Computed values

Crystal, Symmetry, System, Method, Remark, Result, measured
Rh3Pt, "I4/mmm, no. 139", -, r2SCAN+D3(BJ)-ATM, -, mean atomic volume 14.0 Å³ per atom, -
Y2RhPd, "I4/mmm, no. 139", -, r2SCAN, -, DOS within ~0.4 eV of E_F 0.498 states/eV per atom; isotropic shear modulus μ (Hill approximation) 36.38 GPa; Young's modulus (Voigt–Reuss–Hill average) 97.93 GPa; Hill-averaged Poisson ratio 0.346; longitudinal sound velocity v_l (polycrystalline) 4.454 km s⁻¹; polycrystalline shear wave velocity 2.162 km s⁻¹, -
TaNiP(010) surface, "Pnma, no. 62", 7.1 Å thick, r2SCAN+rVV10, -, E_surf 2.62 J/m^2, -
ordered W1.5Mo1.5Pt, "P-4m2, no. 115", "neutral platinum vacancy (VPt) (next to 8 Mo and 4 W), periodic cell with 32 atoms", SCAN, -, DOS within ~0.4 eV of E_F 0.806 states/eV per atom, -
powellite (calcium molybdate), -, "substitutional phosphorus impurity at the oxygen site (PO), 1 of 16 replaced", HSE06, -, calculated widest gap in the density of states around E_F 1.557 eV; calculated HOMO-LUMO energy gap ΔE_HL 1.557 eV; M_tot per cell 1 μB; largest atomic spin magnetic moment 0.399 μB, "undoped CaMoO4 (tetragonal scheelite, I41/a): band gap 3.79 eV (powder, UV-vis diffuse reflectance)"
TiMnFeCo(110) surface, "F-43m, no. 216", 8.1 Å thick, vdW-DF-C09, doubtful, work function Φ 4.39 eV, -
Sr2Cu4GeAs3, "P-4m2, no. 115", "neutral interstitial nitrogen (N_i), periodic cell with 30 atoms", HISS, -, DOS within ~0.4 eV of E_F 0.237 states/eV per atom, -
CsAgS3(110) surface, "C2/c, no. 15", 10.3 Å thick, r2SCAN, doubtful: a label or description may not fit the structure that was computed, electron affinity 3.07 eV, -
BaCoSe2O8, R-3, "S substituting for O (4-fold site), 1 in 24", r2SCAN+rVV10, -, M_tot per cell 9 μB; largest atomic spin magnetic moment 2.660 μB, -
K2H2MnOF5, "P2_1/m, no. 11", "substitutional phosphorus impurity at the oxygen site (PO), 1 of 4 replaced", PBEsol, "not the ground state; doubtful: the moment doesn't fit the electron count, so bands are partly filled on this k-mesh", M_tot per cell 16.44 μB; largest atomic spin magnetic moment 3.324 μB, -
Sr2CuSi, "R3m, no. 160", "neutral silicon vacancy (VSi), 28-atom cell, chemical potentials of the pure elements", r2SCAN, -, energy of formation 1.96 eV, -
Ge7S2Se2Te3, "Cm, no. 8", "substitutional gallium impurity at the germanium site (GaGe) (site 6 of 7), 1 of 28 replaced", HSE06, -, calculated widest gap in the density of states around E_F 0.266 eV; calculated HOMO-LUMO energy gap ΔE_HL 0.000 eV, -
Sc4CuTe, "P2_1/m, no. 11", -, r2SCAN+SOC, -, DOS within ~0.4 eV of E_F 0.953 states/eV per atom, -
AuAgIn(110) surface, "I4mm, no. 107", 9.0 Å thick, r2SCAN, doubtful: it includes the strain energy of another functional's geometry, E_surf 0.56 J/m^2, -
K2MnCl4Br2, "I4/mmm, no. 139", -, r2SCAN, -, conduction-band effective mass 0.69 m_e, -
β-tungsten monoboride(100) surface, -, 6.3 Å thick, r2SCAN, -, DOS within ~0.2 eV of E_F 0.402 states/eV per atom, -
CaAl2Se4(100) surface, "I422, no. 97", 14.9 Å thick, HSE06, -, E_surf 0.13 J/m^2, -
ordered InSe0.75S0.25, "P2/m, no. 10", "atomically thin sheet, 1-layer", r2SCAN+D3(BJ), doubtful, hole effective mass m_h* harmonically averaged over directions 4.030 m_e, -
MoP, I41md, "(110) surface, 7.9 Å film", r2SCAN, -, DOS within ~0.2 eV of E_F 0.763 states/eV per atom, -
Ti3NTe, "Cmcm, no. 63", -, r2SCAN, -, lattice constant a 3.367 Å; cell length b 11.14 Å; lattice parameter c 8.019 Å, -
IrAu8(110) surface, "I4/mmm, no. 139", 6.1 Å thick, r2SCAN, -, work function Φ 5.09 eV, -
In2Sb4Se4Te5, "Cm, no. 8", "atomically thin sheet, 1-layer", r2SCAN+D3(BJ)-ATM, -, calculated minimum direct energy gap 0.807 eV, -
W5Ag2, C2/m, "(110) surface, 8.7 Å film", HISS, -, calculated electronic band gap 0.00 eV, -
HfTa4Si3, I4/mcm, "(101) surface, 4.5 Å film", HISS, -, DOS within ~0.2 eV of E_F 0.357 states/eV per atom, -